compound, symmetry, theory, remark, volume per atom [A^3/atom], experimental value
Pt1 Ru5 V6, Immm, r2SCAN meta-GGA, -, 13.7, -
Mn1 O8 S2, P-1, r²SCAN+U+rVV10, -, 11.7, -
Ca6 Ge2 N1, Fm-3m, r2SCAN meta-GGA, -, 24.8, -
Cl3 Zr1, P63/mcm, BLYP, it relaxed far from the starting structure, 83.9, Cl3 Zr1 (C2/m): volume 40.84 Å³/atom (diffraction)
Cr1 O3 Sr1, I4/mcm, r²SCAN+U, -, 11.1, -
Ga2 Ir1 Ni2 Pt1 Ti2, Pm, r2SCAN meta-GGA, -, 13.7, -
inverse spinel NiFe2O4, Imma, AM05, -, 9.9, -
C1 Mg1 Zr2, R3m, r2SCAN meta-GGA, -, 19.1, -
Cs1 Hg1 N1, C2/m, r²SCAN+rVV10, -, 32.8, -
F3 O2 Ti2, Cc, r²SCAN+U, -, 11.5, -